First-principles data

Q: What does DFT-r2SCAN give for monoclinic In2Ga2S5Se (#5) (-1.5% uniaxial deformation along [100]) (remark: without LO-TO splitting)?
A: The ω_max(Γ) is 355 cm-1.

Q: What does PET-OMat-S (machine-learned potential) give for monoclinic Cu2CdSiSe3Te (#8) (remark: without LO-TO splitting)?
A: The ω_max(Γ) is 376 cm-1.

Q: What does DFT-HSE06 give for rhombohedral ordered ZnSe0.25Te0.75 (#160) (remark: without LO-TO splitting)?
A: The ω_max(Γ) is 219 cm-1.

Task: estimate the DFT (LDA) result for cubic SiB6 (remark: without LO-TO splitting).
Answer: ω_max(Γ) 1338 cm-1

Task: estimate the DFT-PBEsol result for NaIO3 (P63) (remark: without LO-TO splitting).
Answer: ω_max(Γ) 793 cm-1

Task: estimate the EAM (force field) result for orthorhombic Au-Ag compound Au3Ag4 (#71) (+3.6% uniaxial deformation along [010]) (remark: without LO-TO splitting).
Answer: ω_max(Γ) 166 cm-1

Q: What does PET-OMAD-S (machine-learned potential) give for triclinic lutetium indium tungsten oxide (Lu5InWO12) (#1) (remark: without LO-TO splitting)?
A: The ω_max(Γ) is 771 cm-1.

Task: estimate the DFT-PBEsol result for NbPt (Amm2) (+0.5% uniaxial strain along [001]) (remark: without LO-TO splitting).
Answer: ω_max(Γ) 221 cm-1

Task: estimate the DFT-PBEsol result for GaO (Imm2) (+1% uniaxial strain along [010]) (remark: without LO-TO splitting).
Answer: ω_max(Γ) 621 cm-1

Q: What does PET-OMAD-S (machine-learned potential) give for beta-PbO2 ((100)-plane biaxial strain: -1.2%) (remark: without LO-TO splitting)?
A: The ω_max(Γ) is 600 cm-1.
Measurements on unstrained PbO2 (P42/mnm) find a highest zone-centre phonon of 653 cm⁻¹ (Raman).

Task: estimate the DFT-HSE06 result for 3R-CuInO2 (+0.75% uniaxial deformation along [11-20]) (remark: without LO-TO splitting).
Answer: ω_max(Γ) 674 cm-1
Experiment gives unstrained CuInO2 (3-layer polytype, R-3m) a highest zone-centre phonon of 678 cm⁻¹ (powder, Raman).

Task: estimate the DFT-r2SCAN result for MgZnTe2 (P-4m2) (-1.5% biaxial strain in the (001) plane) (remark: without LO-TO splitting).
Answer: ω_max(Γ) 309 cm-1

Q: What does PET-MAD-S 1.6 (machine-learned potential) give for cubic Mg-Zr-Ir-Al compound MgZrIrAl (#216) (fixed MgZrIrIn cell) (remark: without LO-TO splitting)?
A: The ω_max(Γ) is 297 cm-1.

Q: What does optB88-vdW give for tetragonal Ba-Ca-La-Rh compound BaCaLa2Rh (#123) (remark: without LO-TO splitting)?
A: The ω_max(Γ) is 197 cm-1.

Task: estimate the MACE-MPA-0 (machine-learned potential) result for orthorhombic YInO3 (remark: without LO-TO splitting).
Answer: ω_max(Γ) 603 cm-1
Experiment gives YInO3 (P63cm) a highest zone-centre phonon of 611 cm⁻¹ (powder, 295 K, Raman).

Q: What does MACE-MPA-0 (machine-learned potential) give for trigonal TaNb4CN4 (#156) (remark: without LO-TO splitting)?
A: The ω_max(Γ) is 545 cm-1.